Computed values

[DFT (r2SCAN)] ZrCuSiAs (P4/nmm), -2% biaxial strain in the (001) plane: mean atomic volume = 15.8 A^3/atom
[PBE+D3] CaHBr (P4/nmm), +2% biaxial strain in the (001) plane: mean atomic volume = 19.8 A^3/atom [measured: unstrained CaHBr (P4/nmm): volume 19.62 Å³/atom (diffraction)]